Calculated properties

[r²SCAN+rVV10] SnPb6GeSe8 in Cm: mass density = 7.025 g cm⁻³, mean nearest-neighbour distance = 2.701 angstrom, cell length a = 14.12 angstrom, b lattice parameter = 8.181 angstrom, cell parameter along the c axis = 9.662 angstrom, β angle of the conventional unit cell = 118.9 deg
[r2SCAN meta-GGA] rhombohedral Al4PdNi3 in R3: mass density = 6.414 g cm⁻³, mean nearest-neighbour distance = 2.420 angstrom, avg. distance from Pd to its 7 NNs = 2.523 angstrom, avg. distance from Ni to its 7 NNs = 2.488 angstrom
[HSE06 hybrid DFT] monoclinic Sr4AsPClBr in P2/m: mass density = 3.727 g cm⁻³, mean nearest-neighbour distance = 3.087 angstrom, cell length a = 7.740 angstrom, b lattice parameter = 4.490 angstrom, cell parameter along the c axis = 7.780 angstrom, β angle of the conventional unit cell = 109.5 deg
[r2SCAN meta-GGA] orthorhombic Ti4Zr3HfGe4 in Amm2: mass density = 7.190 g cm⁻³, mean nearest-neighbour distance = 2.730 angstrom, cell length a = 5.378 angstrom, b lattice parameter = 5.378 angstrom, cell parameter along the c axis = 14.92 angstrom, avg. distance from Hf to its 5 NNs = 2.793 angstrom
[r2SCAN meta-GGA] monoclinic Ga3AlCu4O8 in C2/m: mass density = 5.994 g cm⁻³, mean nearest-neighbour distance = 1.885 angstrom, cell length a = 23.42 angstrom, b lattice parameter = 2.939 angstrom, cell parameter along the c axis = 5.099 angstrom, β angle of the conventional unit cell = 102.5 deg
[r2SCAN meta-GGA] MgNi2Pd2Ag4 in Immm: mass density = 9.593 g cm⁻³, mean nearest-neighbour distance = 2.679 angstrom, cell length a = 3.892 angstrom, b lattice parameter = 8.328 angstrom, cell parameter along the c axis = 8.395 angstrom, avg. distance from Pd to its 12 NNs = 2.749 angstrom
[r2SCAN meta-GGA] V4MnMo3 in Im-3m: mass density = 8.271 g cm⁻³, mean nearest-neighbour distance = 2.612 angstrom, cell length a = 6.032 angstrom, avg. distance from Mo to its 8 NNs = 2.612 angstrom, avg. distance from Mn to its 8 NNs = 2.612 angstrom
[r2SCAN meta-GGA] monoclinic Zr2HfNaO6 in Cm: mass density = 6.240 g cm⁻³, mean nearest-neighbour distance = 2.087 angstrom, cell length a = 14.44 angstrom, b lattice parameter = 3.180 angstrom, cell parameter along the c axis = 5.572 angstrom, β angle of the conventional unit cell = 93.05 deg
[HSE06 hybrid DFT] tetragonal Mg4SeSTe2 in I-4: mass density = 3.360 g cm⁻³, mean nearest-neighbour distance = 2.567 angstrom, cell length a = 6.136 angstrom, cell parameter along the c axis = 12.16 angstrom, avg. distance from Se to its 4 NNs = 2.584 angstrom, avg. distance from S to its 4 NNs = 2.477 angstrom
[r2SCAN meta-GGA] orthorhombic Cd2Sn4Te3S3 in Amm2: mass density = 5.923 g cm⁻³, mean nearest-neighbour distance = 2.798 angstrom, cell length a = 6.087 angstrom, b lattice parameter = 6.085 angstrom, cell parameter along the c axis = 17.84 angstrom, avg. distance from S to its 6 NNs = 2.979 angstrom
[r2SCAN meta-GGA] tetragonal Sn2Ag2Au in I4mm: mass density = 10.07 g cm⁻³, mean nearest-neighbour distance = 2.904 angstrom, avg. distance from Sn to its 10 NNs = 3.225 angstrom
[r2SCAN meta-GGA] tetragonal InAlFe4Ti6 in I4/mmm: mass density = 6.252 g cm⁻³, mean nearest-neighbour distance = 2.594 angstrom, cell length a = 4.098 angstrom, cell parameter along the c axis = 20.63 angstrom, avg. distance from Al to its 12 NNs = 2.957 angstrom, avg. distance from In to its 12 NNs = 2.957 angstrom
[r2SCAN meta-GGA] orthorhombic Li6Co4TiHf5 in Amm2: mass density = 7.731 g cm⁻³, mean nearest-neighbour distance = 2.543 angstrom, cell length a = 6.144 angstrom, b lattice parameter = 12.13 angstrom, cell parameter along the c axis = 7.020 angstrom, avg. distance from Hf to its 12 NNs = 2.889 angstrom
[HSE06 hybrid DFT] 2H-strontium nickelate: mass density = 5.430 g cm⁻³, mean nearest-neighbour distance = 2.016 angstrom, cell length a = 5.385 angstrom, cell parameter along the c axis = 4.732 angstrom, avg. distance from Sr to its 12 NNs = 2.802 angstrom; vs lab value: a = 5.354, c = 4.856 Å (powder X-ray diffraction)
[HSE06 hybrid DFT] cubic Pb4Ir3CoNb4 in P-43m: mass density = 12.81 g cm⁻³, mean nearest-neighbour distance = 2.627 angstrom, cell length a = 6.196 angstrom, avg. distance from Ir to its 8 NNs = 2.702 angstrom, avg. distance from Co to its 8 NNs = 2.631 angstrom
[r2SCAN meta-GGA] Zn2CuAl2Te6 in P1: mass density = 5.166 g cm⁻³, mean nearest-neighbour distance = 2.591 angstrom, cell length a = 7.353 angstrom, b lattice parameter = 7.371 angstrom, cell parameter along the c axis = 8.038 angstrom, avg. distance from Zn to its 4 NNs = 2.645 angstrom